Computed values

Sr2CuO3 (space group Immm), (100) surface, 7.1 Å film by PBEsol -> calculated bandgap 0.0 eV [measured: bulk Sr2CuO3 (single-chain cuprate, Immm): band gap 1.5 eV]
Ni$_{6}$GeSi (space group P4/mmm, No. 123) by PBE -> lattice constant a 3.543 Å, lattice parameter c 7.087 Å
wurtzite AlAs (space group P6$_{3}$mc, No. 186) by PBE -> bulk modulus B$_{0}$ 67 GPa [measured: AlAs (zincblende, F-43m): bulk modulus 77 GPa]
TlSe (space group I4/mcm, No. 140), (101) surface plane, 5.2 Å thick by LDA -> mean nearest-neighbour distance 2.763 Å, film thickness (nucleus to nucleus) 4.178 Å, minimum interatomic distance 2.639 Å
TiNbO$_{4}$ (space group Cmmm, No. 65), (010) surface plane, 13.5 Å thick by r2SCAN -> DOS near E$_{F}$ (about ±0.2 eV) 0.545 states/eV per atom
Ga$_{2}$NP (space group P3m1, No. 156) by r2SCAN -> volume 16 Å³ per atom
rutile SnO$_{2}$ by PBEsol+D3(BJ) -> calculated widest band gap in the vicinity of the Fermi level 0.292 eV, calculated ε(lowest unoccupied) − ε(highest occupied) 0.292 eV [measured: band gap 3.6 eV (bulk)]
PtPdSe$_{4}$ (space group P2/m, No. 10), neutral H interstitial, pure-element reservoirs, 24-atom supercell by r2SCAN (remark: doubtful: it includes the strain energy of another functional's geometry) -> formation enthalpy 0.7 eV